## Li2Pt3B (P4332)
MS2 results
atomic volume: 12.8 Å3/atom
lab value: volume = 12.84 Å³/atom (diffraction)

## Sr2ZnSn2OS6 (P-42_1m, tetragonal)
MS2 results
theoretical minimum direct band gap: 2.36 eV
lab value: band gap = 3.52 eV

## barium neodymium zinc oxide (BaNd2ZnO5) (I4/mcm, tetragonal)
B3LYP results
atomic volume: 15.2 Å3/atom
lab value: volume = 14.72 Å³/atom (diffraction)

## monazite-type strontium selenate
HSE06+D3 results
atomic volume: 14.2 Å3/atom
lab value: volume = 14.52 Å³/atom (diffraction)

## marcasite-type OsP2 (Pnnm)
revTPSS results
lattice constant a: 5.100 angstrom
lattice parameter b: 5.899 angstrom
c lattice constant: 2.901 angstrom
lab value: a = 5.084, b = 5.874, c = 2.904 Å (120 K, diffraction, on the paper's own axes)

## Re2O7 (P212121)
r²SCAN0 results
formation energy from the elements: -1.50 eV atom⁻¹
lab value: formation enthalpy = -1240.1 kJ/mol (298 K)

## sodium zinc tin sulfide (Na2ZnSn2S6) (Fdd2, orthorhombic), structure relaxed with r2SCAN+rVV10
HSE06 with spin-orbit coupling results
theoretical minimum direct band gap: 2.82 eV
lab value: band gap = 2.71 eV (orthorhombic)

## iron diiodide (P-3m1, trigonal), r2SCAN+U+rVV10 relaxed structure
r²SCANh results
theoretical minimum direct band gap: 2.12 eV

## Na2Ti2Sb2O (I4/mmm)
AM05 results
lattice constant a: 4.093 angstrom
c lattice constant: 16.756 angstrom
lab value: a = 4.16, c = 16.558 Å (anti-K2NiF4 type, 150 K, powder neutron diffraction)

## hcp elemental erbium
RPBE results
remark: 4f moments left out
total magnetic moment per atom: 0.00 μ_B/atom
lab value: saturation moment per atom = 9.1 μB

## c-Zr3N4 (I-43d)
r2SCAN results
lattice constant a: 6.779 angstrom
lab value: a = 6.74 Å (powder)

## magnesite (magnesium carbonate)
r2SCAN results
formation energy from the elements: -2.21 eV atom⁻¹
lab value: formation enthalpy = -1112.9 kJ/mol (298 K)

## Ba3Bi2TeO9 (P-3c1)
revTPSS results
theoretical minimum direct band gap: 2.27 eV

## Ir3Ge7-type trimolybdenum heptaantimonide
optB86b-vdW results
site-resolved spin magnetic moment of Mo: 0.00 μ_B

## α-trimanganese tetroxide
r²SCAN+D4 results
remark: the highest polar mode's
zone-centre transverse optical phonon frequency: 592 1/cm

## rock-salt RbCl (Fm-3m)
optB86b-vdW results
lattice constant a: 6.557 angstrom
lab value: a = 6.591 Å (NaCl type)

## Li2ZnGe (F-43m), on the r2SCAN structure
QSGW with the vertex results
theoretical energy gap: 0.44 eV

## Co2Al5 (P63/mmc)
PBE+D3 results
lattice constant a: 7.582 angstrom
c lattice constant: 7.502 angstrom
lab value: a = 7.656, c = 7.593 Å (D8_11)

## chalcopyrite CdSnP2 (I-42d)
r²SCAN+D3 results
longitudinal velocity of sound: 4.76 km/s
transverse acoustic velocity: 2.56 km/s
characteristic Debye temperature Θ: 287 K
lab value: Debye temperature = 264 K (chalcopyrite)

## gupeiite (triiron silicide)
vdW-DF2 results
shear modulus (isotropic average): 75.7 GPa
Young's modulus (isotropic average): 200 GPa
Poisson's ratio of a randomly oriented polycrystal: 0.322
second-order elastic constant C11: 241 GPa
second-order elastic constant C12: 160 GPa
second-order elastic constant C13: 160 GPa
lab value: shear modulus = 88 GPa (experimental value quoted from Rausch and Kayser), Young's modulus = 228 GPa (experimental value quoted from Rausch and Kayser), C11 = 232 GPa (single crystal, 293 K, ultrasonic), C12 = 156 GPa (single crystal, 293 K, ultrasonic)

## B2 LuIr (Pm-3m, cubic)
revPBE results
lattice constant a: 3.379 angstrom
lab value: a = 3.33 Å (CsCl type)

## barium pentatitanate (P2_1/c, monoclinic), structure relaxed with r2SCAN+rVV10
r2SCAN results
optical dielectric constant: 5.43

## ZnSeO3 (Pbca)
optB86b-vdW results
formation energy from the elements: -1.17 eV atom⁻¹
lab value: ZnSeO3 (α): formation enthalpy = -636.8 kJ/mol, or -1.32 eV/atom (single crystal, 298.15 K, solution calorimetry)

## perovskite YFO
r²SCAN+U results
remark: without LO-TO splitting
maximum zone-center phonon frequency (no LO-TO splitting): 650 1/cm

## body-centered tetragonal indium metal
vdW-DF3-opt2 results
atomic volume: 26.6 Å3/atom
lab value: volume = 26.02 Å³/atom (diffraction)

## LuFe2O4 (R-3m)
PBE+D3 results
remark: D3 may have made this false
atomic volume: 12.1 Å3/atom
lab value: volume = 12.34 Å³/atom (diffraction)

## ilmenite-type sodium metabismuthate
r²SCAN+D4 results
formation energy from the elements: -1.31 eV atom⁻¹

## KBaB5O9 (P21/c)
r²SCANh results
lattice constant a: 6.678 angstrom
lattice parameter b: 14.490 angstrom
c lattice constant: 8.476 angstrom
β: 104.51 degrees

## Na2In2GeS6 (Cc, monoclinic)
PBE results
lattice constant a: 12.264 angstrom
lattice parameter b: 8.059 angstrom
c lattice constant: 12.550 angstrom
β: 108.51 degrees
lab value: a = 12.165, b = 7.821, c = 12.236 Å (single crystal, 293 K, single-crystal X-ray diffraction, on the paper's own axes)

## β-Ge3N4 (P63/m)
PET-MAD (a learned potential that was trained on r²SCAN), at its own relaxed structure and not DFT's results
atomic volume: 12.3 Å3/atom

## skutterudite iridium triarsenide
HSE06+D3 results
compression modulus: 166 GPa
lab value: bulk modulus = 150 GPa (skutterudite)

## β-sodium ferrite, r2SCAN+U relaxed structure
RPA results
remark: from ferromagnetic bcc Fe and O₂ molecules
formation energy from the elements: -1.80 eV atom⁻¹
lab value: formation enthalpy = -698.3 kJ/mol (orthorhombic, 298 K)